DFT results

Ni$_3$Ga$_4$Ge$_4$ in P$\bar{4}$3m
functional: r2SCAN
compression modulus: 106 GPa

As$_3$Cl$_7$ in P$\bar{1}$
functional: HSE06
calculated electronic band gap: 2.65 eV

C11b niobium disilicide
functional: r2SCAN, with independent particles
k (film, λ = 365 nm): 2.33
refractive index n of the film at 365 nm: 3.69

InGa$_7$Se$_{11}$ in P1, temperature: 300, mass of: In, mass: 10.0
functional: Boltzmann equation in r2SCAN+rVV10, with In's mass set to 10
r2SCAN Boltzmann-transport lattice thermal conductivity κ$_{lat}$ at 300 K, averaged over x, y and z, with the mass of one element artificially changed: 2.48 W m⁻¹ K⁻¹
largest eigenvalue of κ$_{lat}$ (r2SCAN, phonon BTE, T = 300 K, one element's mass altered): 2.79 W m⁻¹ K⁻¹
smallest principal component of the lattice thermal conductivity tensor at 300 K from the Boltzmann transport equation with r²SCAN and a modified mass for one element: 2.11 W m⁻¹ K⁻¹
κ$_L$,max/κ$_L$,min at 300 K (r²SCAN, BTE, mass of one element modified): 1.32
direction-averaged κ$_L$ at 300 K without isotope scattering (r2SCAN phonon BTE, modified atomic mass for one element): 2.51 W m⁻¹ K⁻¹
mean fractional linewidth ⟨Γ/ω⟩ at T = 300 K from the phonon BTE (r2SCAN, one element assigned a different mass): 1.70 %

KNiF$_5$ in P2$_1$/c
functional: r2SCAN
total magnetic moment per atom: 0.00 Bohr magnetons per atom

CsPbBi in C222$_1$
functional: r2SCANh
calculated smallest direct band-gap energy E$_g$,dir: 1.55 eV
crystallographic density D$_x$: 6.85 g/cm³
energy above the lowest-energy combination of other phases: -61 meV/atom

TlPbZrTaO6 in R3m, (01-15) surface
functional: r2SCAN
remark: perhaps lowered by a distortion
γ$_{surf}$: 0.87 J/m2

KNbO$_2$F in P4/mmm
functional: r2SCAN
maximum local magnetic moment: 0.47 μ_B
net magnetization: 0.00 T
absolute value of the spin polarization at E$_F$: 0.00 %
energy change from FM to the most stable non-FM ordering: -28 meV per magnetic atom

Ti$_5$Sb$_3$ in P6$_3$/mcm
functional: r2SCAN
volume: 19.0 Å³ per atom
experimental value: Ti5Sb3 (Pnma): volume 19.00 Å³/atom (diffraction)

LiCrN$_2$ in I$\bar{4}$2d
functional: SCAN
crystallographic density D$_x$: 3.32 g/cm³
DOS at the Fermi level: 0.23 per eV per atom

neodymium hydroxide in P6$_3$/m
functional: r2SCAN
highest AO figure of merit for longitudinal acoustic waves: 2.29 10⁻¹⁵ s³/kg
max. Brillouin FOM (n⁷p²/ρv): 54.8 10⁻⁹ m² s/kg
pressure derivative of the average refractive index (dn/dP): 5.57 10⁻³ per GPa
largest stress-optical coefficient: 7.00 per TPa

CuHg$_2$AlTe$_4$ in Pmn2$_1$
functional: perturbation theory (r2SCAN)
high-frequency dielectric constant ε$_∞$ used in the AMSET calculation: 10.7

Rb2BaSnTe4 in P212121, temperature: 300
functional: Boltzmann equation in PET-MAD, on a structure that the potential relaxed and DFT didn't
avg. phonon linewidth/frequency (300 K, BTE, ML potential): 10.79 %

ZrMoO$_2$F$_6$ in Amm2
functional: r2SCAN+U+rVV10
volume: 12.6 Å³ per atom

Fe$_5$B$_2$N$_2$F$_{10}$ in P2$_1$
functional: r2SCAN+U
total magnetic moment per atom: 0.00 Bohr magnetons per atom

PbTi2SnW2O12 in Pc
functional: G0W0 from r2SCAN (with r2SCAN's spin-orbit coupling added)
calculated smallest direct gap from G0W0 with spin-orbit coupling: 3.12 eV
calculated direct QP gap minus fundamental QP gap (G_0W_0, SOC included): 0.01 eV

K2Ta4O11 in R-3c, no spin
functional: r2SCAN
crystallographic density D$_x$: 7.71 g/cm³

Mg$_2$Ga$_4$Al in I4/mmm, (110) surface
functional: r2SCAN
γ$_{surf}$: 0.94 J/m2

λ-tantalum pentoxide in Pbam
functional: r2SCANh
ion-clamped dielectric constant: 5.00
lowest Γ-point optical vibrational wavenumber: 58 cm⁻¹
highest Γ-point phonon frequency including LO–TO splitting: 976 cm⁻¹
experimental value: Ta2O5 (phase not stated): electronic permittivity 4.84 (refractive index squared)

CaIrSi in P4/nmm, spin-orbit: if heavy
functional: the bands' velocities (r2SCAN, with PBEsol's spin-orbit correction)
r²SCAN intraband plasma frequency with spin-orbit coupling correction, if any: 3.64 eV

tin monosulfide in Pnma
functional: HSE06+D3
volume: 23.1 Å³ per atom
experimental value: volume 24.31 Å³/atom (diffraction)

Nb$_6$V$_3$O$_{11}$ in P$\bar{3}$m1
functional: HSE06, on the structure from r2SCAN+U
ion-clamped dielectric constant: 8.32

4H-aluminum nitride
functional: HSE06
highest zone-centre vibrational wavenumber from HSE06, excluding the LO shift: 859 cm⁻¹
HSE06 Raman efficiency of the most intense line above 50 cm⁻¹: 25.4 10⁻⁹ per cm and steradian
HSE06-calculated total Raman efficiency S$_{tot}$ for shifts above 50 cm⁻¹ without LO lines: 84.3 10⁻⁹ per cm and steradian
HSE06 area fraction of the strongest peak in the Raman spectrum: 30 %
position of the strongest Raman peak (HSE06): 662 cm⁻¹
experimental value: AlN (F-43m): highest zone-centre phonon 646 cm⁻¹ (film, infrared spectroscopic ellipsometry)

CaFeH$_3$ in Pm$\bar{3}$m, (221) surface
functional: r2SCAN
γ$_{surf}$: 1.07 J/m2

Ca$_2$FeMo$_3$O$_{12}$ in I4$_1$/a, element: Fe
functional: harmonic phonons (r2SCAN+U, with PBEsol+U's Born charges)
one-dimensional root-mean-square displacement of iron at 0 K from r2SCAN+U: 0.0522 Å
one-dimensional root-mean-square displacement of iron at 298 K from r2SCAN+U: 0.110 Å

VO in P63/mmc, temperature: 300, grain: 2
functional: r2SCAN
remark: without scattering by spins
phonon thermal conductivity κ$_{ph}$ in the direction where it is highest, from the Boltzmann equation with r2SCAN at 300 K: 62.90 W m⁻¹ K⁻¹
isotope-pure κ$_{ph}$ at T = 300 K, averaged over directions (BTE, r2SCAN): 61.84 W m⁻¹ K⁻¹
κ$_{lat}$ along the a axis at 300 K from the phonon Boltzmann equation in r2SCAN: 61.26 W m⁻¹ K⁻¹
BTE-calculated b-direction phonon thermal conductivity κ$_{ph}$ at 300 K in r2SCAN: 61.26 W m⁻¹ K⁻¹
lattice thermal conductivity along [001] at 300 K obtained by solving the BTE with r2SCAN force constants: 62.90 W m⁻¹ K⁻¹

TcBe$_3$ in Pm$\bar{3}$m
functional: r2SCAN
ΔE$_f$: -0.28 eV per atom

Er3Si5 in P-62m
functional: r2SCAN+rVV10
remark: 4f levels left out
calculated electronic band gap: 0.00 eV

SrErNiH$_5$ in P2$_1$/m
functional: r2SCAN
remark: 4f moments left out
total magnetic moment per atom: 0.00 Bohr magnetons per atom

HgTiSe$_2$ in P$\bar{3}$m1
functional: r2SCAN+rVV10, with independent particles
k (film, λ = 193 nm): 1.45
refractive index n of the film at 193 nm: 1.05
thickness giving an optical density (OD) of 3 at a wavelength of 193 nm: 78 nm

ordered Ge$_{0.75}$Si$_{0.25}$O$_2$ in Cmmm
functional: HSE06
calculated smallest direct band-gap energy E$_g$,dir: 4.44 eV
calculated SOC-corrected band gap: 4.44 eV

Li$_2$MgNb$_4$O$_8$ in R$\bar{3}$m
functional: r2SCAN
crystallographic density D$_x$: 5.57 g/cm³
cohesive energy (E$_{coh}$): 6.19 eV per atom